Simulation summary

Fe$_{2}$RuNi$_{2}$ in I4mm, No. 107, using the Fe$_{2}$CoNi$_{2}$ cell parameters
functional: PBEsol
remark: doubtful
net magnetic moment: 0.97 μB/atom

Cs2AgInCl6 double perovskite in Fm-3m, No. 225, +2% [111] uniaxial strain
functional: HSE06@PBE
calculated band gap: 2.27 eV

ScNbSn$_{4}$ in F222, No. 22
functional: revPBE
calculated band gap: 0.00 eV

CdI2, sheet, +1.5% biaxial strain in its plane
functional: PBEsol
remark: without LO-TO splitting
highest zone-center phonon frequency: 141 cm-1

SrZrCo4Ge4 in C2/m, +2.25% biaxial strain in the (010) plane, other dimensions held
functional: PBEsol
density of states within about 0.2 eV of the Fermi level: 0.690 states/eV per atom
mean in-plane stress, positive in tension: 6.217 GPa

TaCrN$_{2}$ in Imm2, No. 44, using the TaNbN$_{2}$ cell parameters
functional: PBEsol
density of states within about 0.2 eV of the Fermi level: 0.515 states/eV per atom
mean Fermi velocity: 1.966 10⁵ m/s
spin polarisation near the Fermi level: 80.72 %
largest spin moment on one atom: 1.089 μB

TaNbSe$_{5}$ in Cm, No. 8
functional: MACE-MPA-0 (machine-learned potential)
formation energy: -0.46 eV/atom

cubic SrTiO$_{3}$ in Pm$\bar{3}$m, No. 221, +1.2% uniaxial strain parallel to [111]
functional: GW (G₀W₀@PBEsol)
calculated band gap: 3.33 eV
experiment: unstrained SrTiO3 (Pm-3m): band gap = 3.2 eV (bulk)

NbSi$_{2}$C$_{2}$Sn in Imm2, No. 44, pressurized to 3 GPa
functional: LAK
density of states within about 0.2 eV of the Fermi level: 0.388 states/eV per atom

Ti2NbN3 in Immm, +2% biaxial strain in the (100) plane
functional: PBE
volume: 10.3 Å³/atom

PtGe$_{2}$ in Pnnm, No. 58, (100) in-plane biaxial strain of +1%
functional: PBE
volume: 18.4 Å³/atom
experiment: unstrained PtGe2 (Pnnm): volume = 17.39 Å³/atom (diffraction)

RbAu$_{3}$O$_{2}$ in P$\bar{3}$m1, No. 164
functional: PBE
lowest optical phonon at the zone centre (negative if imaginary): 19.37 cm⁻¹